First-principles data

NdBO3 in Pnma
functional: r2SCAN
volume: 11.7 Å³/atom
lab value: volume 11.73 Å³/atom (diffraction)

Cd2TaN3 in No. 36
functional: r2SCAN
volume: 15.4 Å³/atom